G0W0@r2SCAN, with spin-orbit coupling where it matters, at 300 K run on NaGaP (C2/m) finished: DOS mass of holes mdh from G0W0 quasiparticle bands = 1.31 mₑ
MPB, on r2SCAN with the gap of HSE06 run on tetragonal SrSnO3 (I4/mcm) finished: smallest distance between the centers of two waveguides for 450 nm light = 880 nm
r2SCAN+DMFT at 600 K with a fixed double counting run on Tc8Rh (I4/mmm) finished: resistivity change with the assumed scattering rate scaled by 0.1 = 84 %
r2SCAN meta-GGA run on ZrTa2N4 (C2/m) finished: shear modulus = 142 GPa, E = 356 GPa
DD-RSH-CAM with spin-orbit coupling run on HfO2 (P42/nmc) finished: theoretical difference between the lowest direct and fundamental band gaps (E_dir − Eg) in DD-RSH-CAM = 0.07 eV
r2SCAN+rVV10 run on Cu (Fm-3m) finished: cell volume per atom = 11.3 Å^3/atom [measured: volume = 11.81 Å³/atom (diffraction)]
r2SCAN meta-GGA run on Gd2Ru2O7 (Fd-3m) finished: theoretical E_gap = 0.13 eV
Boltzmann equation in PET-OMat, on a structure that the potential relaxed and DFT didn't run on MgCO3 (R-3c), temperature: 300 finished: relative coherence contribution to the lattice thermal conductivity at 300 K (BTE, machine-learned potential) = 2.74 %, four-phonon scattering rate normalized to the total rate for heat-carrying phonons at 300 K (BTE with MLP force constants) = 12.9 %, Λ50 at 300 K (phonon BTE, MLIP) = 17.9 nm, aa component of the lattice thermal conductivity tensor at 300 K (phonon Boltzmann equation, ML interatomic potential) = 14.72 W m⁻¹ K⁻¹, lattice thermal conductivity along the b axis at 300 K from the Boltzmann transport equation with a machine-learning potential = 14.72 W m⁻¹ K⁻¹, lattice thermal conductivity κL in the c direction at 300 K from the phonon BTE with a machine learning interatomic potential = 14.86 W m⁻¹ K⁻¹ [measured: thermal conductivity = 5.84 W/(m K) (magnesite, 293 K)]
r2SCAN+rVV10 run on SbSe2 (P-3m1) finished: shear modulus = 13 GPa, E = 34 GPa
r2SCAN meta-GGA run on matlockite-type SrBrF (P4/nmm) finished: ΔEf = -3.39 eV per atom
r2SCAN+rVV10 run on Sc2GeSe (R-3m) finished: cell volume per atom = 20.7 Å^3/atom
r2SCAN meta-GGA run on Nb6FeAl (Pm-3), (100) surface finished: surface energy per unit area = 2.48 J m-2
r2SCAN meta-GGA run on HfSb (P63/mmc) finished: cell volume per atom = 24.3 Å^3/atom
HSE06 hybrid DFT run on CdSe (P63mc) finished: BTE-calculated a-axis lattice thermal conductivity κL at T = 300 K at the HSE06 level = 7.56 W m⁻¹ K⁻¹, lattice thermal conductivity along the b axis at 300 K from the Boltzmann transport equation with HSE06 = 7.56 W m⁻¹ K⁻¹, BTE-predicted c-direction phonon thermal conductivity κph at 300 K in HSE06 = 6.63 W m⁻¹ K⁻¹, phonon mean free path at 50% cumulative lattice thermal conductivity at 300 K (BTE, HSE06) = 219.9 nm, directionally averaged lattice thermal conductivity κL of the isotopically pure crystal at 300 K from the HSE06 phonon BTE = 7.38 W m⁻¹ K⁻¹, HSE06-BTE ratio of four-phonon to total scattering for heat-conducting modes at T = 300 K = 30.5 % [measured: CdSe (hexagonal, point group 6mm, P63mc): thermal conductivity = 6.2 W/(m K) (single crystal, in the basal plane, 293 K), thermal conductivity = 6.9 W/(m K) (single crystal, along c, 293 K)]
r2SCAN meta-GGA run on Ba2In7Ge (P-4m2) finished: phonon-limited resistivity at 300 K along the most conductive direction (r2SCAN, with any spin-orbit correction) = 22.95 uOhm cm
r2SCAN meta-GGA run on ZrTi2Ni (Cmcm) finished: intrinsic resistivity at 300 K = 46.8 uOhm cm
r2SCAN+rVV10 run on RaSrMgP2 (Cmc21) finished: highest principal lattice thermal conductivity (LTC) at 300 K from an r2SCAN phonon BTE calculation = 3.15 W m⁻¹ K⁻¹
r2SCAN meta-GGA run on VFe(3 1 1) surface (Fd-3m) finished: surface energy per unit area = 2.51 J m-2
r2SCAN meta-GGA run on stannite-type CuZn2GaS4 finished: lattice thermal conductivity along the a axis at 300 K from the Boltzmann transport equation with r2SCAN = 15.86 W m⁻¹ K⁻¹, lattice thermal conductivity along the b axis at 300 K (BTE, r2SCAN) = 15.86 W m⁻¹ K⁻¹, phonon thermal conductivity along the c axis at 300 K from r2SCAN Boltzmann transport calculations = 16.58 W m⁻¹ K⁻¹, phonon MFP at 50% of cumulative κL at 300 K from the Boltzmann transport equation with r2SCAN = 310.2 nm, lattice contribution to the thermal conductivity at 300 K (directional average, single isotope per element, r2SCAN + BTE) = 16.34 W m⁻¹ K⁻¹, τ_4ph⁻¹/τ_tot⁻¹ for heat-carrying modes (r2SCAN-BTE, T = 300 K) = 14.8 %
r2SCAN meta-GGA run on Zr2ZnN (Cmcm) finished: cell volume per atom = 15.6 Å^3/atom
r2SCAN meta-GGA run on LiYF4 (I41/a) finished: mass density = 4.00 g cm⁻³, energy above the convex hull of competing phases = -10 meV/atom, cohesive energy Ec = 5.59 eV per atom [measured: density = 3.99 g/cm³ (tetragonal, single crystal, undoped)]
HSE06+D3 run on BiSb3Te6 (R3m) finished: total magnetic moment per atom = 0.00 Bohr magnetons per atom
r2SCAN+U run on Li4Ni(PO4)2 (P21/c) finished: phonon mean free path at 50% cumulative lattice thermal conductivity at 300 K (BTE, r2SCAN+U) = 9.0 nm, relative weight of four-phonon processes in the scattering of heat-conducting phonons at 300 K (r2SCAN+U Boltzmann transport) = 19.0 %
r2SCAN meta-GGA run on pyrite-type MgSe2 (Pa-3) finished: lattice thermal conductivity along the a axis at 300 K from the Boltzmann transport equation with r2SCAN = 6.42 W m⁻¹ K⁻¹, lattice thermal conductivity along the b axis at 300 K (BTE, r2SCAN) = 6.42 W m⁻¹ K⁻¹, phonon thermal conductivity along the c axis at 300 K from r2SCAN Boltzmann transport calculations = 6.42 W m⁻¹ K⁻¹, phonon MFP at 50% of cumulative κL at 300 K from the Boltzmann transport equation with r2SCAN = 38.0 nm, lattice contribution to the thermal conductivity at 300 K (directional average, single isotope per element, r2SCAN + BTE) = 6.84 W m⁻¹ K⁻¹, τ_4ph⁻¹/τ_tot⁻¹ for heat-carrying modes (r2SCAN-BTE, T = 300 K) = 8.9 %